First-principles data

Crystal & Space group & Case & Method & Remark & Result & experiment \\
\hline
ScNi & Pm-3m & - & r²SCAN+rVV10 & - & energy of formation -0.5 eV per atom & formation enthalpy -89.3 kJ/mol (give or take 0.024, by direct synthesis calorimetry) \\
Nd5Ge3C & C2/m & - & r²SCAN & - & energy of formation -0.8 eV per atom & - \\
Hf2AuAl3(10-11) surface & R-3m & - & r²SCAN & - & adsorption energy of F by r2SCAN -2.504 eV & - \\
Cu2InBSe4 & I-42m & - & r²SCAN & - & bulk modulus 77 GPa & - \\
MnIn31Sn16Se16 & P2 & - & r²SCAN+rVV10 & the magnetic order is undecided & largest atomic moment 4.08 μB; magnetisation 0.00 T; lead of parallel spins over the best other order -2 meV per magnetic atom & - \\
ZrRhGe & Pnma & - & r²SCAN & - & net moment 0.0 μB per atom & - \\
Ag13Ga5 & Pm & - & r²SCAN & - & net moment 0.0 μB per atom & - \\
PtICl(1-11) surface & P-1 & - & r²SCAN+rVV10 & - & surface energy 0.2 J/m² & - \\
RbAgS3 & C2/c & - & r²SCAN & - & volume 27 Å³ per atom & - \\
wolframite-type ScNbO4 & P2/c & - & r²SCAN, from the elastic constants & - & longitudinal sound speed of a polycrystal 7.53 km/s; shear sound speed of a polycrystal 3.79 km/s; Debye temperature from the elastic constants 552 K & - \\
Ba3Ru2O7 & I4/mmm & element: H & r²SCAN & - & mean binding energy of H in the voids -0.17 eV; swelling on filling with H 28.7 %; H atoms taken up per formula unit 4 & - \\
Ti3RhN & Cmcm & P interstitial (P_i) & r²SCAN & - & binding energy of one added P atom -0.62 eV; volume that one added P atom takes up 17.6 Å³; change of the cell's net moment with one P atom added 0.00 μB & - \\
LiPdPt6(331) surface & Fm-3m & - & r²SCAN & - & surface energy 1.9 J/m² & - \\
LaRhS3 & Pnma & (101) surface & r²SCAN & - & surface energy 1.0 J/m² & - \\
MnRu3(10-10) surface & P63/mmc & - & r²SCAN & - & work function 4.6 eV & - \\
ScTi63 & Fmm2 & - & r²SCAN & - & calculated band gap 0.0 eV & - \\
ZrGa & Cmcm & - & r²SCAN & - & bulk modulus 122 GPa & - \\
SiAs4Se8 & F-43m & - & DD-RSH-CAM with spin-orbit coupling & - & calculated band gap 1.0 eV & - \\
CdZn2Te3(101) surface & Cc & - & r²SCAN+rVV10 & - & surface energy 0.4 J/m² & - \\
CaMg8 & I4/mmm & - & r²SCAN & - & net moment 0.0 μB per atom & - \\
CdGaSbTe(11-20) surface & R3m & - & band alignment (HSE06, as a correction to r²SCAN+rVV10) & - & margin for making hydrogen at pH 7 by HSE06 -0.18 eV; margin for making oxygen at pH 7 by HSE06 -0.18 eV; limiting margin for splitting neutral water by HSE06 at the most stable face -0.18 eV & - \\
PdPS(100) surface & Pbcn & - & r²SCAN+rVV10 & - & ionization potential 5.9 eV & - \\
Ca5Ta4O15 & P-3c1 & - & r²SCAN & - & bulk modulus 154 GPa & - \\
ThPdIn & P-62m & - & r²SCAN & - & net moment 0.0 μB per atom & - \\